Computed values

According to DFT-PBEsol, NbTaV2Si4 (Pmm2) has a density of 7.100 g/cm³, a mean distance to the nearest neighbour of 2.552 Å, a lattice constant a of 3.102 Å, a lattice constant b of 7.908 Å, a lattice constant c of 4.654 Å and a mean distance from the Ta site to its 12 nearest neighbours of 2.759 Å.
According to HSE06@PBE, Ba2LaTaO6 (R-3) has a calculated band gap of 5.36 eV.
According to PET-OMAD-S (machine-learned potential), delta′-NbN (P63/mmc) has a volume of 10.4 Å³/atom. Experimentally, NbN (P63/mmc) has a volume of 10.55 Å³/atom (diffraction).
According to DFT-PBEsol, Rb2NaBiF6 (P4/mmm) (on the lattice of Cs2NaBiF6) has a mean distance to the nearest neighbour of 2.373 Å and a mean distance from the Rb site to its 17 nearest neighbours of 3.415 Å.
According to SevenNet-l3i5 (machine-learned potential), SnSi$_{4}$C$_{5}$ (R3m, no. 160) ((0001) biaxial strain, ε = -0.5%) has a volume of 11.5 Å³/atom.
According to PET-MAD-S 1.6 (machine-learned potential), AlAgSc$_{2}$ (F$\bar{4}$3m, no. 216) has a lowest optical phonon at the zone centre (negative if imaginary) of 127.5 cm⁻¹.
At the MACE-MPA-0 (machine-learned potential) level, Pt$_{2}$GeSi (Pmc2$_{1}$, no. 26) ((001) biaxial strain, ε = +2%) shows a volume of 16.3 Å³/atom.
According to DFT-r2SCAN, Ni$_{2}$Th (Fd$\bar{3}$m, no. 227) (fixed ThIr$_{2}$ cell) has a net magnetic moment of 0.00 μB/atom.
At the CHGNet 0.3.0+D3(BJ) (machine-learned potential) level, CdI2-type HfSe$_{2}$ ((0001) biaxial strain, ε = +3%) shows an energy relative to the unstrained cell of 8.639 meV/atom and a mean in-plane stress, positive in tension of 1.805 GPa.
At the revTPSS level, FeNi (Pm-3m) (on the lattice of FePd) shows a calculated band gap of 0.00 eV.
At the LAK level, Zn$_{5}$CdMg$_{2}$Te$_{8}$ (R3m, no. 160) (remark: doubtful: it includes the strain energy of another functional's geometry) shows a formation energy of -0.68 eV/atom.
At the RPBE level, AgInSe2 (P3m1) shows a volume of 31.1 Å³/atom. In the lab, AgInSe2 (I-42d) shows a volume of 27.00 Å³/atom (diffraction).
According to DFT-PBE, AlInCaO$_{4}$ (R3m, no. 160) (remark: doubtful: it includes the strain energy of another functional's geometry) has a formation energy of -2.34 eV/atom.
At the DFT-PBE level, CdZnS2 (R3m) shows a density of 4.356 g/cm³, a mean distance to the nearest neighbour of 2.409 Å, a lattice constant a of 4.010 Å, a lattice constant c of 19.86 Å and a mean distance from the Zn site to its 4 nearest neighbours of 2.404 Å.
According to MACE-MPA-0 (machine-learned potential), Sr2ScNbO6 (P4/mmm) has an elastic constant C44 of 66.41 GPa, a Poisson's ratio (Hill average) of 0.260, a longitudinal speed of sound in a polycrystal of 7.265 km/s, a transverse speed of sound in a polycrystal of 4.138 km/s and an elastic Debye temperature of 570.7 K.
At the DFT-PBEsol level, Ni$_{2}$Ge (P6$_{3}$/mmc, no. 194) (at 6 gigapascals) shows a volume of 11.1 Å³/atom.